- SiSn [P-3m1, trigonal]: MS2 ΔHf 0.26 eV/atom
- BaSrPb₂O₆ [Imm2, orthorhombic], strained +3% in shear between [100] and [010]: PBEsol nearest-neighbor distance averaged over all atoms 2.252 Å, smallest first-neighbour distance of oxygen 2.165 Å, longest O bond length in the first coordination shell 2.194 Å
- TiPtSi [Pnma], +1.2% biaxial strain in the (100) plane: r2SCAN a-axis length 6.286 Å, cell length b 3.842 Å, unit cell dimension c 7.437 Å, density 10.02 g/cc, nearest-neighbor distance averaged over all atoms 2.487 Å, smallest first-neighbour distance of titanium 2.648 Å [experimental value: TiPtSi (Pnma): a = 6.336, b = 3.802, c = 7.337 Å (powder XRD, on the paper's own axes)]
- SnSi₂ [Imm2, orthorhombic]: rev-vdW-DF2 (remark: doubtful: the k-points may have missed a band edge, or a crossing of bands) average electron effective mass 0.22 m_e
- Ta3Nb2C5 [R-3m], +1% biaxial strain in the (0001) plane, other dimensions held: PBEsol electronic density of states near the Fermi level (within about 0.2 eV) 0.348 states/eV per atom, total energy per atom referenced to zero strain 5.215 meV per atom, average in-plane stress (σxx + σyy)/2 (tensile > 0) 7.572 GPa
- In3NSb2 [Immm]: rev-vdW-DF2 electronic density of states near the Fermi level (within about 0.2 eV) 0.347 states/eV per atom
- PbTiO2Te [P4/mmm]: PBE density 7.279 g/cc, nearest-neighbor distance averaged over all atoms 2.375 Å, a-axis length 4.116 Å, unit cell dimension c 5.584 Å, ⟨dNN⟩ (Te site, 6-fold coordination) 2.871 Å
- NbWC [P3m1, trigonal], uniaxially strained by +1% along [11-20]: vdW-DF-C09 average volume per atom 13.2 A^3/atom
- NaSbTe₂ [R-3m, rhombohedral], fixed AgSbTe₂ cell: PBEsol nearest-neighbor distance averaged over all atoms 2.996 Å, ⟨dNN⟩ (Na site, 6-fold coordination) 3.003 Å
- GeGa2Se4, sheet: LDA electronic density of states near the Fermi level (within about 0.2 eV) 0.178 states/eV per atom
- 4H-silicon carbide [P6₃mc, hexagonal], input structure: variant 1 in space group P63mc: PBE theoretical bandgap 2.23 eV [experimental value: band gap 3.26 eV (4H, 300 K)]
- NaSb₃O₉ [P6/mmm, hexagonal]: PBE density 4.602 g/cc, nearest-neighbor distance averaged over all atoms 2.027 Å, a-axis length 7.488 Å, unit cell dimension c 3.956 Å, ⟨dNN⟩ (Sb site, 6-fold coordination) 1.982 Å
- Pd₂InSb [Pmma, orthorhombic]: PET-OMat-S (machine-learned potential) average volume per atom 19.5 A^3/atom
- Mg₂PdZn [P4/mmm, tetragonal], uniaxially strained by -1% along [110]: r2SCAN (remark: doubtful) avg. Fermi velocity vF 9.929 10⁵ m/s
- TiVI₆ [P-31m, trigonal], uniaxially strained by -0.5% along [0001]: PBE electronic density of states near the Fermi level (within about 0.2 eV) 0.588 states/eV per atom, spin polarization ratio near the Fermi energy 57.58 %, largest on-site spin moment 2.037 Bohr magnetons
- LiMn2N2F2 [Cm], +1% biaxial strain in the (001) plane: PBE (remark: not the ground state) largest on-site spin moment 3.764 Bohr magnetons, total energy per atom referenced to zero strain 1.085 meV per atom, average in-plane stress (σxx + σyy)/2 (tensile > 0) 1.818 GPa